Task: estimate the HSE06 result for CaFeOS in #36.
Answer: calculated band gap 2.61 eV
When CaFeOS (polar hexagonal layered, CaZnOS type, P63mc) is measured, the band gap is 1.43 eV (powder, diffuse reflectance UV-visible spectroscopy).

Q: What does PBEsol give for Au2ZnGeSe4 in #31?
A: The formation energy is -0.18 eV/atom.

Q: What does GFN1-xTB (tight binding) give for GeSi8C in #160 (-1.5% uniaxial strain along [11-20]) (remark: doubtful: this method may have relaxed the cell to another structure than the given one)?
A: The density of states within about 0.2 eV of the Fermi level is 0.057 states/eV per atom, the energy relative to the unstrained cell is -9.071 meV/atom and the uniaxial stress, positive in tension is 1.238 GPa.

Task: estimate the PET-OMat-S (machine-learned potential) result for SrFeBi2O6 in #146 (+3% uniaxial strain along [0001], other dimensions held).
Answer: energy relative to the unstrained cell 5.277 meV/atom and uniaxial stress, positive in tension 3.634 GPa